{"formula": "Cd5SeTe4", "sg": "I-4", "xc": "Stillinger-Weber (force field)", "remark": "without LO-TO splitting", "highest Γ-point phonon frequency [cm-1]": 229}
{"formula": "monoclinic C₄H₁₂Cl₂PtS₂", "sg": "P2₁/c", "xc": "DFT (LDA)", "CBM effective mass [m_e]": 1.23}
{"formula": "ScHfFeGe2", "sg": "C2/m", "xc": "MACE-MPA-0 (machine-learned potential)", "mean atomic volume [Å^3/atom]": 17}
{"formula": "VCr2AlB4", "sg": "Pmmm", "xc": "DFT (r2SCAN)", "mean atomic volume [Å^3/atom]": 9}
{"formula": "trigonal Co₃In₂", "sg": "P3̄m1", "xc": "RPA@PBEsol", "remark": "doubtful: it includes the strain energy of another functional's geometry", "ΔHf [eV/atom]": 0.2}
{"formula": "cubic SrPb₃", "sg": "Pm3̄m", "xc": "DFT (r2SCAN)", "mean atomic volume [Å^3/atom]": 31, "experimental value": "SrPb3 (P4/mmm): volume = 30.84 Å³/atom (diffraction)"}
{"formula": "Ni2Se3", "sg": "R-3m", "case": "on the lattice of Pd2Se3", "xc": "TM", "D(E) averaged from about 0.2 eV below to about 0.2 eV above EF [states/eV per atom]": 0.722}
{"formula": "rhombohedral MnGe₃Te₄", "sg": "R3̄m", "xc": "PBEsol+SOC", "net magnetic moment μ [μ_B/atom]": 0.6}
{"formula": "orthorhombic Co₂Pt", "sg": "Cmcm", "case": "under uniaxial strain of -3.6% in the [100] direction, other dimensions fixed", "xc": "MEAM (force field)", "strain-induced change in total energy [meV/atom]": 17.23, "applied uniaxial stress (σ > 0 for tension) [GPa]": -12.62}
{"formula": "Co3Pt2PdNi2", "sg": "Pmmm", "case": "-1.2% uniaxial strain along [001]", "xc": "DFT (r2SCAN)", "mean atomic volume [Å^3/atom]": 13}
{"formula": "cubic LaHg₂Al", "sg": "Fm3̄m", "xc": "DFT (r2SCAN)", "mean atomic volume [Å^3/atom]": 24}
{"formula": "monoclinic Ca₂CrVO₆", "sg": "C2/m", "xc": "hybrid DFT (HSE06)", "net magnetic moment μ [μ_B/atom]": 0.3}
{"formula": "orthorhombic Sc₈AsP₅Te₂", "sg": "Immm", "xc": "hybrid DFT (HSE06)", "computed energy band gap [eV]": 0.0}
{"formula": "A-site-ordered perovskite YV₄Cu₃O₁₂", "xc": "PET-OMat-S (machine-learned potential)", "lowest zone-centre optic mode frequency (negative when imaginary) [cm-1]": 90.42}
{"formula": "V2CoPd9", "sg": "P4/mmm", "xc": "PET-OMat-S (machine-learned potential)", "Voigt–Reuss–Hill shear modulus [GPa]": 75.80, "VRH Young's modulus [GPa]": 197.2, "C11 [GPa]": 232.1, "C12 [GPa]": 128.7, "C13 [GPa]": 134.2, "C33 [GPa]": 223.4}
{"formula": "NaLaNiCuAs2", "sg": "P-6m2", "case": "+1.6% biaxial strain in the (0001) plane, other dimensions held", "xc": "DFT (LDA)", "D(E) averaged from about 0.4 eV below to about 0.4 eV above EF [states/eV per atom]": 0.580}
{"formula": "La2NBi", "sg": "P4/nmm", "xc": "WC", "computed energy band gap [eV]": 0.0}
{"formula": "NbF5", "sg": "P4/n", "case": "at 1.5 GPa", "xc": "vdW-DF", "mean atomic volume [Å^3/atom]": 14, "experimental value": "NbF5 (C2/m) at ambient pressure: volume = 14.72 Å³/atom (diffraction)"}
{"formula": "rhombohedral Sr₂AuO₂I", "sg": "R3̄m", "xc": "vdW-DF", "C33 [GPa]": 75.92, "C44 [GPa]": 13.46, "ν_VRH": 0.323, "aggregate compressional wave velocity VP [km/s]": 3.480, "vt (polycrystal) [km/s]": 1.780, "θD from elastic constants [K]": 198.9}
{"formula": "tetragonal Al₄SnGeTe₂", "sg": "I4̄", "xc": "DFT-PBEsol", "CBM effective mass [m_e]": 0.15}
{"formula": "AuGaTe2", "sg": "I4/mcm", "xc": "DFT-PBEsol", "density ρ [g/cc]": 9.337, "mean NN distance [Å]": 2.832, "unit-cell edge length a [Å]": 7.288, "unit cell dimension c [Å]": 6.990, "mean distance d_avg of the 10 nearest atoms from the Au site [Å]": 3.220}
{"formula": "triclinic C₂₂H₁₄", "sg": "P1̄", "xc": "vdW-DF-C09", "remark": "doubtful: it relaxed to a cell whose proportions differ from the given one's by over 8%", "mean atomic volume [Å^3/atom]": 9, "experimental value": "volume = 9.94 Å³/atom (200 K, diffraction)"}
{"formula": "monoclinic KRb₅Ag₂Br₄", "sg": "C2/m", "xc": "r²SCAN+SOC", "mean atomic volume [Å^3/atom]": 42}
{"formula": "tetragonal Co₂Pd₂Cu", "sg": "I4mm", "xc": "DFT-PBEsol", "remark": "doubtful", "MAE (positive for easy axis) [meV/atom]": -0.082, "MCA energy density (+ easy axis, − easy plane) [MJ/m³]": -1.065}
{"formula": "rhombohedral Cu₆Al", "sg": "R3̄", "xc": "DFT-PBEsol", "mean atomic volume [Å^3/atom]": 12}
{"formula": "TiMoS2Te2", "sg": "P-6m2", "xc": "DFT (LDA)", "spin polarization around the Fermi energy [%]": 17.48}
{"formula": "Ba2YNbO6", "sg": "Fm-3m", "xc": "GW (G0W0@PBE)", "computed lowest direct band-gap energy E_dir [eV]": 4.487, "experimental value": "band gap = 3.8 eV (powder, diffuse reflectance)"}
{"formula": "monoclinic TiCrP₈", "sg": "C2", "xc": "LAK", "net magnetic moment μ [μ_B/atom]": 0.1}
{"formula": "monoclinic Cd₄Mg₃ZnS₂Te₆", "sg": "Cm", "case": "[010]–[100] shear strain: +1.5%", "xc": "hybrid DFT (HSE06)", "computed lowest direct band-gap energy E_dir [eV]": 1.779}
{"formula": "4H-Ag", "sg": "P6₃/mmc", "case": "-3% axial strain in the [0001] direction", "xc": "DFT (r2SCAN)", "remark": "doubtful: the k-mesh, or the interpolation on it, may be too coarse", "strain-induced change in total energy [meV/atom]": 5.874, "applied uniaxial stress (σ > 0 for tension) [GPa]": -3.056}
{"formula": "monoclinic In₃AlAs₄", "sg": "Cm", "xc": "DFT (r2SCAN)", "density ρ [g/cc]": 5.167, "mean NN distance [Å]": 2.550, "unit-cell edge length a [Å]": 15.72, "unit cell dimension b [Å]": 4.229, "unit cell dimension c [Å]": 7.326, "conventional unit cell angle β [°]": 117.7}
{"formula": "Cd3MgZn2Se5Te", "sg": "Cm", "case": "+1.5% shear strain between [100] and [010]", "xc": "DFT (r2SCAN)", "harmonic mean of the directional hole effective masses [m_e]": 0.308, "strain-induced change in total energy [meV/atom]": 0.244, "shear stress component [GPa]": 0.206}